Computed values

RbTaF6 in Fm-3m; DFT (r2SCAN) (remark: without LO-TO splitting); ω$_{max}$(Γ): 693 1/cm
γ-dicobalt silicate, element: Co; r2SCAN+U+V; mean r2SCAN linear-response U: 6.71 eV; mean linear-response V (metal–ligand, r2SCAN): 0.74 eV
InAl$_{2}$P$_{3}$ in P3m1, no. 156; r2SCANh; magnetization M: 0.00 Bohr magnetons per atom
MgV2O4 in I41/a; r2SCAN+U; heat of formation: -2.70 eV per atom
LiMg(CN$_{2}$)(N$_{3}$) in P2/m, no. 10; r2SCAN+rVV10; calculated density: 2.23 g/cm³; decomposition energy (negative if stable): 82 meV/atom; crystal binding energy relative to isolated atoms: 4.87 eV per atom
NaV$_{2}$F$_{6}$ in P4$_{2}$/mnm, no. 136; DFT (r2SCAN); ferromagnetic stabilization energy relative to the lowest competing magnetic order: 18 meV per magnetic atom
CuPa$_{2}$O$_{6}$ in Immm, no. 71; DFT (r2SCAN); magnetization M: 0.00 Bohr magnetons per atom
Li2TiS3 in C2/m; DFT (r2SCAN); computed energy gap: 1.04 eV
CoMnF$_{6}$ in R-3, no. 148; DFT (PBE); magnetization M: 0.00 Bohr magnetons per atom
terbium monophosphide (TbP) in Fm-3m, no. 225; DFT (PBE); heat of formation: -1.64 eV per atom
Mn2Be4As2Te3 in I-4m2; r2SCAN+rVV10; heat of formation: -0.37 eV per atom
Ba$_{2}$TbO$_{3}$I in P4/nmm, no. 129; r2SCAN+rVV10; V/N: 22.8 Å^3/atom
KAgPo in Pnma, no. 62; r2SCAN+rVV10; shear modulus G: 16.3 GPa; elastic modulus (E): 41.8 GPa
LiSi$_{2}$N$_{3}$ in Cmc2$_{1}$, no. 36; DD-RSH-CAM; computed energy gap: 7.66 eV [expt.: optical gap = 6.4 eV (the energy of exciton creation, at an unstated temperature, by diffuse reflectance)]
Th$_{3}$Ni$_{3}$As$_{4}$ in I-43d, no. 220; r2SCAN+rVV10; V/N: 19.2 Å^3/atom
chromous orthosilicate (Cr$_{2}$SiO$_{4}$) in I4$_{1}$/amd, no. 141; r2SCAN+U; calculated density: 3.95 g/cm³; decomposition energy (negative if stable): 78 meV/atom
WBO$_{3}$ in R-3c, no. 167; DFT (r2SCAN); calculated density: 8.03 g/cm³; decomposition energy (negative if stable): 326 meV/atom; crystal binding energy relative to isolated atoms: 6.43 eV per atom
LiCoRhO4 in Imma; DFT (r2SCAN); heat of formation: -1.37 eV per atom
NaLi$_{2}$VO$_{4}$ in I-42m, no. 121; r2SCAN+D3; heat of formation: -2.50 eV per atom
Mn$_{3}$Re$_{2}$Cl$_{14}$ in C2, no. 5; r2SCAN+rVV10; maximum on-site magnetic moment: 4.36 μB; saturation magnetization: 0.24 T; ferromagnetic stabilization energy relative to the lowest competing magnetic order: -67 meV per magnetic atom
RbAl3F10 in P4/mbm; DFT (r2SCAN); heat of formation: -3.77 eV per atom
pyrite-type silicon diarsenide; DFT (r2SCAN); heat of formation: 0.03 eV per atom [expt.: SiAs2 (Pbam): formation enthalpy = -11.1 kJ/mol (298 K, direct synthesis drop calorimetry)]
UCoGa$_{5}$ in P4/mmm, no. 123, no spin; DFT (r2SCAN); V/N: 16.7 Å^3/atom [expt.: UCoGa5 (P4/mmm): volume = 17.24 Å³/atom (diffraction)]
Lu$_{2}$Re$_{2}$Si$_{2}$C in C2/m, no. 12; DFT (r2SCAN); magnetization M: 0.00 Bohr magnetons per atom